{"compound": "Sr₂CaLaSe₄", "space_group": "P2/m, #10", "method": "r2SCAN+rVV10", "real part of the dielectric function at 633 nm": 2.8, "ε″(633 nm)": 0.65}
{"compound": "NbNiRhIn", "space_group": "F4̄3m, #216", "method": "r2SCAN", "occupation n_5s per In atom": 1.1, "DOS-weighted average of E − EF over occupied In 5s states [eV]": -7.10, "occupation n_5p per In atom": 2.4, "DOS-weighted average of E − EF over occupied In 5p states [eV]": -3.62}
{"compound": "Rh₆Al₂B", "space_group": "Fm3̄m, #225", "method": "r2SCAN", "small-sphere absorption in water over the 400–700 nm range [μm²/μm³]": 14, "small-sphere absorption in water over the 700–1350 nm range [μm²/μm³]": 4.7}
{"compound": "Nb12Sn3As", "space_group": "Pmmm", "method": "r2SCAN", "⟨q_Bader⟩(Nb) [e]": 0.35, "⟨q_Bader⟩(Sn) [e]": -0.98, "⟨q_Bader⟩(As) [e]": -1.27}
{"compound": "LaYTe₃", "space_group": "Cmcm, #63", "method": "r2SCAN+rVV10 shifted to the HSE06 gap", "refractive index in the long-wavelength limit": 3.02, "ε∞": 9.13, "n at 589 nm": 3.45, "long-wavelength birefringence": 0.093, "Δn at 589 nm": 0.128, "threshold energy for direct absorption of 1 per micrometer [eV]": 1.53}
{"compound": "Hf₂ZrPtAu₂Al₃", "space_group": "Amm2, #38", "method": "r2SCAN", "shear modulus [GPa]": 78.7, "Young's modulus E [GPa]": 202, "Poisson coefficient": 0.29, "ρ_calc [g/cm³]": 11.5, "bulk modulus under hydrostatic loading [GPa]": 158, "universal anisotropy index A^U": 0.31}
{"compound": "Co4Ir5", "space_group": "Immm", "system": "193Ir Mössbauer spectrum", "method": "r2SCAN", "mean IS (vs. metallic Ir) [mm/s]": 0.62}
{"compound": "Ca₂YPtO₆", "space_group": "P2₁/c, #14", "method": "r2SCAN", "shear modulus [GPa]": 63.0, "Young's modulus E [GPa]": 166, "Poisson coefficient": 0.32, "ρ_calc [g/cm³]": 5.95, "bulk modulus under hydrostatic loading [GPa]": 151, "universal anisotropy index A^U": 0.29}
{"compound": "Cs₃Tl₂NpSe₆", "space_group": "C2/m, #12", "method": "r2SCAN+rVV10", "⟨q_Bader⟩(Cs) [e]": 0.77, "⟨q_Bader⟩(Tl) [e]": 0.75, "⟨q_Bader⟩(Np) [e]": 1.92, "⟨q_Bader⟩(Se) [e]": -0.96}
{"compound": "CoNb₃Se₈", "space_group": "Pmm2, #25", "method": "HSE06", "computed energy gap [eV]": 0.0}
{"compound": "MAX-phase Zr₂InN", "method": "r2SCAN", "ε2 at 3 eV excluding the intraband (Drude) term": 12, "ε2 at 5 eV excluding the intraband (Drude) term": 8.3}
{"compound": "CuInSn₂", "space_group": "R3m, #160", "method": "r2SCAN", "intensity reflection coefficient at 450 nm [%]": 76, "intensity reflection coefficient at 550 nm [%]": 73, "intensity reflection coefficient at 633 nm [%]": 77, "intensity reflection coefficient at 650 nm [%]": 78}
{"compound": "KNa₂RhH₆", "space_group": "P3̄m1, #164", "method": "r2SCAN", "density of states effective mass for electrons [m_e]": 0.65, "NC (300 K) [per cm³]": 1.3e+19, "CB1–CB2 separation [eV]": 2.22, "hole mass [m_e]": 26, "m*_DOS,h [m_e]": 45, "valence band effective density of states Nv at 300 K [per cm³]": 7.6e+21}
{"compound": "U₃O₇F", "space_group": "Amm2, #38", "method": "r2SCAN+U", "energy above the convex hull [meV per atom]": 0.0, "ρ_calc [g/cm³]": 8.16}
{"compound": "Zr₃Pd₂N", "space_group": "Cmmm, #65", "method": "r2SCAN", "electric field gradient Vzz at N [×10²¹ V/m²]": 1.45, "N-site field-gradient asymmetry parameter": 0.76, "magnitude of the N quadrupole coupling constant [MHz]": 0.715, "highest NQR transition frequency for N [MHz]": 0.671}
{"compound": "Pd₃GeSe", "space_group": "Pmc2₁, #26", "method": "r2SCAN", "intensity reflection coefficient at 450 nm [%]": 54, "intensity reflection coefficient at 550 nm [%]": 51, "intensity reflection coefficient at 633 nm [%]": 52, "intensity reflection coefficient at 650 nm [%]": 52}
{"compound": "K₂Pm₂ZrS₆", "space_group": "C2/m, #12", "method": "r2SCAN+rVV10", "remark": "4f levels left out", "energy above the convex hull [meV per atom]": 28, "ρ_calc [g/cm³]": 3.55}
{"compound": "AgPtPuO6", "space_group": "P-31c", "method": "r2SCAN", "hole eff. mass (ab plane) [m_e]": 2.1, "effective mass of holes in the c direction [m_e]": 1.2}
{"compound": "Th2ScAl3", "space_group": "P63/mmc", "method": "r2SCAN", "ε2 at 0.5 eV excluding the intraband (Drude) term": 105, "ε2 at 0.75 eV excluding the intraband (Drude) term": 68, "ε2 at 1 eV excluding the intraband (Drude) term": 62, "ε2 at 1.25 eV excluding the intraband (Drude) term": 48, "ε2 at 1.5 eV excluding the intraband (Drude) term": 39, "ε2 at 2 eV excluding the intraband (Drude) term": 30}
{"compound": "ZrGa₂Al", "space_group": "P4/mmm, #123", "method": "r2SCAN", "maximum ρλ over the transport axes [×10⁻¹⁶ Ω m²]": 10.4}
{"compound": "Cs2MgMnF6", "space_group": "R3m", "method": "r2SCAN+U", "density of states effective mass for electrons [m_e]": 0.38, "NC (300 K) [per cm³]": 5.8e+18, "splitting between the lowest CB and the next like-spin CB [eV]": 0.62, "energy offset to the CBM of the other spin channel [eV]": 0.04, "m*_DOS,h [m_e]": 25, "valence band effective density of states Nv at 300 K [per cm³]": 3.1e+21}
{"compound": "CoNi4Pd3", "space_group": "I4/mmm", "method": "r2SCAN", "occupation n_3d per Co atom": 7.6, "DOS-weighted average of E − EF over occupied Co 3d states [eV]": -3.05, "occupation n_3d per Ni atom": 8.8, "DOS-weighted average of E − EF over occupied Ni 3d states [eV]": -2.08, "occupation n_4d per Pd atom": 9.3, "DOS-weighted average of E − EF over occupied Pd 4d states [eV]": -3.43}
{"compound": "Y₂Ir₂Ag", "space_group": "Immm, #71", "method": "r2SCAN", "electric field gradient Vzz at Y [×10²¹ V/m²]": -6.13, "Y-site field-gradient asymmetry parameter": 0.60, "electric field gradient Vzz at Ag [×10²¹ V/m²]": 16.1, "Ag-site field-gradient asymmetry parameter": 0.50}
{"compound": "Heusler Ru₂TiSi", "method": "r2SCAN", "bulk elastic modulus [GPa]": 266}
{"compound": "Ti3Al5", "space_group": "P4/mmm", "method": "r2SCAN", "logarithmic volume derivative of the magnetic moment": 5.02, "bulk modulus under hydrostatic loading [GPa]": 116}
{"compound": "Y2Fe2RhIr2B4", "space_group": "Fmmm", "method": "r2SCAN", "real part of the dielectric function at 633 nm": 3.5, "ε″(633 nm)": 18}
{"compound": "C₂₂H₁₄Br₂O₂", "space_group": "P1̄, #2", "method": "r2SCAN+rVV10", "energy above the convex hull [meV per atom]": 224, "E_coh [eV/atom]": 5.32, "ρ_calc [g/cm³]": 1.89}
{"compound": "AgAu₇Ga₂Sb₂", "space_group": "I4/mmm, #139", "method": "r2SCAN", "ħω_p [eV]": 5.97, "Fermi velocity vF (rms) [×10⁵ m/s]": 8.74, "interconnect figure of merit ρλ [×10⁻¹⁶ Ω m²]": 13.5, "lowest Drude plasma frequency [eV]": 3.09, "ωp,max [eV]": 6.98, "product of bulk resistivity and mean free path (ρ0λ) along the optimal axis [×10⁻¹⁶ Ω m²]": 10.0}
{"compound": "PdAl₂", "space_group": "I4/mmm, #139", "method": "r2SCAN", "minimum Al–Al interatomic distance [Å]": 2.63, "Pd–Al nearest-neighbor distance [Å]": 2.69}
{"compound": "C6H16ClN", "space_group": "P31c", "method": "r2SCAN+rVV10", "cell volume per atom [Å³/atom]": 8, "observed": "volume = 8.60 Å³/atom (120 K, diffraction)"}
{"compound": "CdIn₂GeN₄", "space_group": "I4̄2m, #121", "method": "HSE06", "computed energy gap [eV]": 1.1}
{"compound": "Cs8O3Br2", "space_group": "C2/m", "method": "r2SCAN+rVV10", "occupation n_5p per Cs atom": 5.9, "normalized first moment of the occupied Cs 5p projected density of states about the VBM [eV]": -8.67, "occupation n_2p per O atom": 5.4, "normalized first moment of the occupied O 2p projected density of states about the VBM [eV]": -0.28, "occupation n_4p per Br atom": 5.8, "normalized first moment of the occupied Br 4p projected density of states about the VBM [eV]": -3.24}